PBE predicts that TiMoSi$_{4}$ (space group F222, no. 22) has an average volume per atom of 13.9 Å³/atom.
In the lab, NaBiO2 (C2/c) shows a volume of 15.60 Å³/atom (diffraction). PBE predicts that NaBiO$_{2}$ (space group I4$_{1}$/amd, no. 141) has an average volume per atom of 15.3 Å³/atom.